Computed values

| compound | space group | case | method | remark | result | observed |
|---|---|---|---|---|---|---|
| ilmenite nickel titanate | - | - | rev-vdW-DF2 | in its own antiferromagnetic order | net magnetic moment 0.0 μB/atom | saturation moment per atom 0.446 μB (in a saturating field, 1.5 K, pulsed-field magnetisation) |
| MoO$_{7}$SeZn$_{2}$ | P2$_{1}$ | - | r2SCAN | - | volume 14 Å³/atom | volume 13.87 Å³/atom (293 K, diffraction) |
| brucite magnesium hydroxide | - | - | HSEsol | the highest polar mode's | TO phonon at Γ 3864 cm⁻¹ | - |
| antifluorite sodium selenide | - | lattice parameters and atomic positions from r2SCAN+rVV10 | HSE06 | - | calculated band gap 3.0 eV | - |
| ClNbO$_{8}$Pb$_{2}$Se$_{2}$ | P2$_{1}$ | - | revTPSS | - | volume 17 Å³/atom | volume 16.40 Å³/atom (293 K, diffraction) |
| fluorite-type strontium chloride | Fm$\bar{3}$m | - | BEEF-vdW | - | volume 30 Å³/atom | volume 28.30 Å³/atom (diffraction) |
| Co$_{2}$B (dicobalt boride) | I4/mcm | - | PET-OMATPES (a learned potential that was trained on r²SCAN), at its own relaxed structure and not DFT's | - | formation energy -0.2 eV/atom | - |
| AlPd$_{2}$ | Pnma | - | HSEsol | - | formation energy -1.0 eV/atom | - |
| hexagonal CrH | P63/mmc | - | HSE06+D3 | - | bulk modulus 91 GPa | bulk modulus 248 GPa (298 K, DAC XRD compression) |
| GaHfNi$_{2}$ | Fm$\bar{3}$m | - | PBE | - | net magnetic moment 0.0 μB/atom | - |
| CsSc(SeO3)2 | Pnma | - | BLYP | it relaxed far from the starting structure | formation energy -1.8 eV/atom | - |
| rutile magnesium fluoride | P4$_{2}$/mnm | - | revPBE+D3 | - | elastic constant C33 186 GPa; elastic constant C44 51.6 GPa; elastic constant C66 92.7 GPa | C33 205.3 GPa (298 K, ultrasonic pulse superposition), C44 56.5 GPa (single crystal), C66 97.8 GPa (single crystal, 298 K, ultrasonic pulse) |
| Ba$_{4}$NaO$_{12}$Sb$_{3}$ | Im$\bar{3}$m | - | r2SCAN | of the electrons alone, at long wavelengths | refractive index 1.99 | - |
| sulvanite copper niobium selenide | P$\bar{4}$3m | - | LDA | - | volume 21 Å³/atom | - |
| ScNi2 | Fd-3m | - | vdW-DF-cx | - | lattice constant a 6.827 Å | a = 6.906 Å (diffraction) |
| ReB4 | P63/mmc | - | optB86b-vdW | - | lattice constant a 2.932 Å; lattice constant c 10.829 Å | a = 2.93, c = 10.815 Å (hexagonal, puckered boron layers linked by B2 dumbbells, 300 K, synchrotron powder XRD) |
| Ba3ZnSb2O9 | P63/mmc | - | BLYP | - | calculated band gap 1.7 eV | - |
| CaCuO$_{7}$P$_{2}$ | P2$_{1}$/c | - | r²SCANh | - | spin moment of Cu 0.77 μB | - |
| yttrium iron garnet (YIG) | - | - | r²SCAN+D3 | - | bulk modulus 168 GPa | bulk modulus 163.97 GPa (garnet, cubic, 293 K, adiabatic, from single-crystal elastic constants, ultrasonic pulse) |
| MoO$_{7}$TeZn$_{2}$ | P2$_{1}$ | - | rVV10 | - | formation energy -1.7 eV/atom | - |
| CsSbS2 | P21/c | - | HSE06 | - | lattice constant a 8.003 Å; lattice constant b 10.019 Å; lattice constant c 7.074 Å; cell angle β 101.06 degrees | a = 7.715, c = 7.059 Å (structure determination, on the paper's own axes) |
| B1 lithium chloride | - | - | r²SCAN+D3 | - | lattice constant a 5.061 Å | a = 5.11 Å (NaCl type, derived from density with Avogadro number 6.2e23, from measured density) |
| spinel Cr$_{2}$Se$_{4}$Zn | - | - | optB88-vdW | - | net magnetic moment 0.9 μB/atom | saturation moment per atom 0.8571 μB (spinel, 2 K, magnetisation) |
| Na3VB6O13 | P212121 | - | MS2 | - | formation energy -2.4 eV/atom | - |
| rhombohedral sulfur | R$\bar{3}$ | - | r²SCAN0 | - | lattice constant a 10.963 Å; lattice constant c 4.461 Å | a = 10.818, c = 4.28 Å (rhombohedral S6, hexagonal axes) |
| c-boron nitride | - | - | PBE0 | - | bulk modulus 404 GPa | bulk modulus 369 GPa (cubic) |
| A15 triniobium aluminide | - | - | PBE0 | - | volume 17 Å³/atom | - |
| Ni2MnIn | Fm-3m | - | r2SCAN | - | volume 14 Å³/atom | volume 13.96 Å³/atom (diffraction) |
| α-cesium chloride | Pm$\bar{3}$m | - | r2SCAN | - | volume 35 Å³/atom | volume 35.04 Å³/atom (diffraction) |
| layered lithium cobalt oxide | R$\bar{3}$m | at the r2SCAN+U geometry | DD-RSH-CAM | - | calculated least direct gap 6.90 eV | - |
| bütschliite C$_{2}$CaK$_{2}$O$_{6}$ | - | - | HSEsol | - | volume 13 Å³/atom | volume 13.76 Å³/atom (diffraction) |
| CsCuS$_{6}$ | P$\bar{1}$ | - | HSEsol | - | lattice constant a 7.174 Å; lattice constant b 10.761 Å; lattice constant c 11.113 Å; cell angle α 74.85 degrees; cell angle β 85.58 degrees; cell angle γ 78.16 degrees | - |